Simulation summary

Q: What does PET-OMat-S (machine-learned potential) give for Rb₂CaSnCl₅Br (space group Amm2, orthorhombic) (remark: doubtful: the cell and its end members may not have kept one structure)?
A: The enthalpy of mixing ΔH_mix from the Cmmm end members Rb₂Ca₂Cl₅Br and Rb₂Sn₂Cl₅Br is 9.843 meV atom⁻¹.

Task: estimate the HSE result for a sheet of MgSbSe₃ (space group R3̄, rhombohedral) (1L).
Answer: VBM depth below vacuum 6.49 eV

Task: estimate the WC result for the (110) face of ScGaAl₂P₄ (space group P4/mmm, tetragonal) (film thickness 12.9 Å).
Answer: density of states within about 0.2 eV of the Fermi energy 0.349 states/eV per atom

Task: estimate the B3LYP result for a Co_Cr center in CuAlCr₄S₈ (space group I4̄m2, tetragonal) (substitution level 1/8).
Answer: calculated width of the largest electronic gap close to E_F 2.005 eV, calculated energy of the lowest unoccupied state relative to the highest occupied state 2.005 eV, total magnetization of the cell 21 Bohr magnetons and maximum spin magnetic moment on a single atom 2.791 Bohr magnetons

Task: estimate the WC result for the (001) face of tetragonal γ-LiAlO₂ (film thickness 7.8 Å).
Answer: EA 2.64 eV

Q: What does GGA-PBEsol give for a sheet of rhombohedral GeSe (space group R3m, rhombohedral) (thickness of 3 layers) (remark: doubtful)?
A: The workfunction is 5.08 eV.
Experiment gives GeSe (Pnma) a work function of 5.27 eV (photoemission).

Q: What does GGA-PBEsol give for a Cl_C center (next to 1 Nb, 4 Ta and 1 Ti) in Ta₂Nb₃TiC₆ (space group Pm, monoclinic) (doped with 8.33% chlorine)?
A: The density of states within about 0.4 eV of the Fermi energy is 0.325 states/eV per atom.

Q: What does GGA-PBEsol give for Al3InN4 (space group Cm)?
A: The atomic volume is 11.6 Å^3/atom.

Q: What does r²SCAN give for a Cl_O center (site 4 of 4) in Re₃MoO₁₂ (space group P4/mmm, tetragonal) (substitution level 1/24)?
A: The density of states within about 0.4 eV of the Fermi energy is 0.239 states/eV per atom.

Task: estimate the GGA-PBEsol result for a (110) film of AuGaAl (about 11 Å thick, with Sn for the outermost Al).
Answer: workfunction 4.37 eV

Q: What does r2SCAN+D3(BJ) give for a (001) film of Sr₂AuC (thickness ~10 Å, As replacing the outermost Au atoms)?
A: The workfunction is 2.74 eV.

Q: What does MACE-MPA-0+D3(BJ) (machine-learned potential) give for a Hf_As center (next to 3 Se and 3 Te) in As₃SbSe₃Te₃ (space group P1, triclinic) (substitution level 1/9)?
A: The substitutional energy is -2.69 eV.

Q: What does LDA give for B1 CdO?
A: The density of states within about 0.2 eV of the Fermi energy is 0.244 states/eV per atom and the avg. Fermi velocity v_F is 2.306 10⁵ m/s.

Task: estimate the HSEsol result for the (110) surface of HfSi2C3 (space group Cmc21) (9.9 Å film).
Answer: calculated minimum vertical band gap 1.407 eV

Task: estimate the GGA-PBE result for a neutral V_Hf center (3-fold site) in eta-Hf₃N₂ (supercell of 35 atoms).
Answer: average outward movement of the atoms coordinating the defect site 0.081 Å and largest atomic shift in the host crystal 0.082 Å

Task: estimate the GGA-PBEsol result for ordered Sn₀.₄Ge₀.₆Se₀.₄Te₀.₂S₀.₄ (space group Cm, monoclinic).
Answer: hole conductivity effective mass (directional harmonic mean) 0.128 mₑ

Q: What does GGA-PBE give for ZrSnS4 (space group I-4m2)?
A: The atomic volume is 26.4 Å^3/atom.

Q: What does AM05 give for the (100) face of MoSi2-type Ti₂Pd (film thickness 4.6 Å) (remark: doubtful: it includes the strain energy of another functional's geometry)?
A: The E_surf is 2.46 J/m².

Task: estimate the GGA-PBEsol result for the (11-20) surface of Co2AlSi2 (space group P-3m1) (5.8 Å film).
Answer: average nearest-neighbor distance 2.279 Å, extent of the slab's atomic coordinates along the surface normal 4.194 Å and shortest interatomic distance 2.258 Å

Q: What does LDA give for the (100) surface of TaNbN2 (space group Imm2) (5.8 Å film)?
A: The E_surf is 3.47 J/m².

Task: estimate the PBE0@PBE result for the (112̄0) face of ordered AlAs₀.₅Sb₀.₅ (space group R3m, rhombohedral) (film thickness 8.5 Å).
Answer: EA 3.60 eV

Task: estimate the GGA-PBE result for a Nb_W center in Na₂WO₄ (space group Fd3̄m, cubic) (substitution level 1/4).
Answer: total magnetization of the cell 0.996 Bohr magnetons and maximum spin magnetic moment on a single atom 0.184 Bohr magnetons

Q: What does LDA give for a Sb_Se center in MoReS₃Se (space group P3m1, trigonal) (1-in-4 doping, with -3% equibiaxial strain parallel to (0001))?
A: The density of states within about 0.4 eV of the Fermi energy is 0.221 states/eV per atom.

Task: estimate the GGA-PBE result for the (110) surface of Ni3In2Bi2 (space group C2/m) (4.0 Å film).
Answer: workfunction 4.02 eV